Calculated properties

1. In3Au2IrLu3 (space group #189), no spin: r2SCAN formation energy -0.80 eV/atom
2. FeKO2 (space group #155): r²SCAN+U ρ 2.83 g/cm³
3. NbNaOBr4 (space group #5): rev-vdW-DF2 average volume per atom 26.0 Å³/atom
4. cubic Mg2Si: HSE06 calculated smallest direct gap 2.54 eV; vs experiment: smallest direct gap 2.17 eV (roughly, at 77 K, by reflectivity)
5. MoK3F6 (space group #225): HSE06 calculated electronic band gap 3.48 eV
6. MgPuO2(OH)4·2H2O (space group #79): HSE06 magnetic moment per atom 0.11 μB/atom
7. SrI2 (space group #164): PBEsol's harmonic phonons band-gap ZPR (fixed lattice) -97 meV, vibrational correction to E_g at room temperature and fixed lattice constants -215 meV
8. Ba3Na2C6S4 (space group #166): r²SCAN+rVV10 formation energy -1.17 eV/atom
9. Rh3Fe3Si2 (space group #115): r2SCAN average volume per atom 12.6 Å³/atom
10. IrPdF8 (space group #44): PBE magnetic moment per atom 0.00 μB/atom
11. TaAg3S4 (space group #31): r2SCAN ρ 5.60 g/cm³, decomposition energy (negative if stable) 5 meV atom⁻¹, atomisation energy per atom 4.12 eV/atom
12. Lu3GaN (space group Pm-3m): PBE average volume per atom 19.6 Å³/atom
13. MnSO4 (space group #63): r²SCAN+U ρ 3.44 g/cm³; vs experiment: density 3.46 g/cm³ (α, X-ray density, from lattice constants)
14. NaRuP2O8 (space group #148): r2SCAN magnetic moment per atom 0.00 μB/atom
15. Ho3NSe3 (space group #15): r2SCAN (remark: 4f moments left out) magnetic moment per atom 0.00 μB/atom
16. GaFePbO4 (space group #5): r²SCAN+U ρ 6.09 g/cm³